Computed values

Q: What does DFT (r2SCAN) give for HfZrTa$_4$Mo$_2$C$_6$ (space group Pm, no. 6) (-1.5% biaxial strain in the (010) plane)?
A: The lattice constant a is 5.334 Å, the lattice constant b is 3.160 Å, the lattice constant c is 10.29 Å, the density is 12.23 g/cm³, the mean distance to the nearest neighbour is 2.172 Å and the shortest distance from Ta to its first shell of neighbours is 2.141 Å.

Task: estimate the DFT-PBEsol result for Mg$_4$IrPdIn$_2$ (space group P$\bar{6}$m2, no. 187) (remark: without LO-TO splitting).
Answer: highest zone-center phonon 299 cm-1

Task: estimate the DFT-PBEsol result for Ag$_2$CdSnS$_2$Se$_2$ (space group P1, no. 1).
Answer: energy relative to the Fmm2 order 76.33 meV/atom

Q: What does hybrid DFT (HSE06) give for HfIr$_7$ (space group Fm$\bar{3}$m, no. 225)?
A: The calculated band gap is 0.00 eV.

Q: What does TPSS give for SrRhO$_3$ (space group P6$_3$/mmc, no. 194) (remark: doubtful)?
A: The extinction coefficient at 193 nm is 1.300.

Task: estimate the DFT (r2SCAN) result for monoclinic BaBiO$_3$ (space group C2/m, no. 12) (+3% biaxial strain in the (001) plane).
Answer: volume 17.2 Å³/atom
Measurements on unstrained BaBiO3 (C2/m) find a volume of 16.51 Å³/atom (diffraction).

Task: estimate the PBEsol+D3(BJ) result for B2 NpTe.
Answer: density of states within about 0.2 eV of the Fermi level 2.997 states/eV per atom, mean Fermi velocity 1.202 10⁵ m/s, spin polarisation near the Fermi level 87.07 %, shear modulus (Hill average) 53.97 GPa, Young's modulus (Hill average) 134.9 GPa and elastic constant C11 141.6 GPa

Task: estimate the DFT (r2SCAN) result for C₆H₁₂AgN₂O₈ (space group P-1) (remark: doubtful: it includes the strain energy of another functional's geometry).
Answer: formation energy -0.54 eV/atom

Q: What does PBEsol+SOC give for Pt$_7$Cu (space group Fm$\bar{3}$m, no. 225)?
A: The calculated band gap is 0.00 eV.

Task: estimate the PBEsol+U result for CmCl$_3$ (space group P6$_3$/m, no. 176) (+1.2% shear strain between [11-20] and [1-100]).
Answer: magnetic moment 1.75 μB/atom

Task: estimate the DFT-PBEsol result for Ba$_2$SrFe$_3$O$_9$ (space group P$\bar{3}$m1, no. 164).
Answer: volume 11.4 Å³/atom

Task: estimate the DFT (r2SCAN) result for CdZn$_3$S$_3$Se (space group Cm, no. 8) (remark: without LO-TO splitting).
Answer: highest zone-center phonon 321 cm-1